Calculated properties

MnNi4 (C2/m, no. 12); DFT-r2SCAN; volume: 11.3 Å³ per atom
Zr4NiCu (I422, no. 97); DFT-PBEsol; volume: 18.0 Å³ per atom
WNi4 (I4/m); DFT-PBEsol; volume: 11.3 Å³ per atom [measured: volume = 11.67 Å³/atom (diffraction)]
SrAu5Zn (I-4m2, no. 119); DFT-PBEsol; volume: 19.1 Å³ per atom
CdIrSn2 (Cmcm, no. 63); DFT-PBEsol; volume: 20.5 Å³ per atom
Pd2CoCuIn8 (I4/mmm); DFT (LDA); volume: 19.9 Å³ per atom
Zr3CoRh2Cu3Si6 (F222, no. 22); DFT-r2SCAN; volume: 14.4 Å³ per atom
CdHg2S3 (Cc, no. 9); MACE-MPA-0+D3(BJ) (machine-learned potential); volume: 25.8 Å³ per atom